DFT results

crystal; symmetry; case; measured; theory; remark; result
Ag2HgI4; #121; -; Ag2HgI4 (I-4): volume = 36.01 Å³/atom (diffraction); r²SCAN+D3(BJ); -; volume 36.9 Å³/atom
TaNb3S8; C2/m; -; -; DFT (LDA); -; density of states within about 0.4 eV of the Fermi level 0.480 states/eV per atom
ScZr2ZnN; #123; -; -; PET-OMat-S (machine-learned potential); -; bulk modulus 129 GPa
ordered Sr0.2Ca0.8O; #12; -0.8% isotropic strain within the (001) plane; -; rigid-ion Morse (force field); -; volume 14.1 Å³/atom
Hf2SnS6; #164; -; -; r²SCAN+rVV10; -; "lattice constant a 3.640 Å; lattice constant c 17.73 Å; density 5.453 g/cm³; mean distance to the nearest neighbour 2.551 Å"
KTaO3; Pm-3m; +2% uniaxial strain along [111], other dimensions held; -; DFT-PBEsol; -; lowest optical phonon at the zone centre (negative if imaginary) -84.00 cm⁻¹
Ag2In; Cmcm; -1.5% biaxial strain in the (001) plane; -; DFT-r2SCAN; -; "lattice constant a 8.874 Å; lattice constant b 5.160 Å; lattice constant c 4.889 Å; density 9.807 g/cm³; mean distance to the nearest neighbour 2.927 Å; shortest distance from In to its first shell of neighbours 2.927 Å"
WAlO4; #12; -; -; SCAN0; -; calculated smallest direct gap 3.387 eV
ScKTe2; #113; -; -; PET-OMAD-S (machine-learned potential); without LO-TO splitting; highest zone-center phonon 271 cm-1
TiRuCN; #166; -; -; DFT-PBEsol; -; volume 9.7 Å³/atom
TlAlPAs; #8; -; -; DFT-HSE06; -; calculated smallest direct gap 0.865 eV
Hg2Cd2Se2TeS; P1; -; -; PET-OMat-S+D3(BJ) (machine-learned potential); -; bulk modulus 46 GPa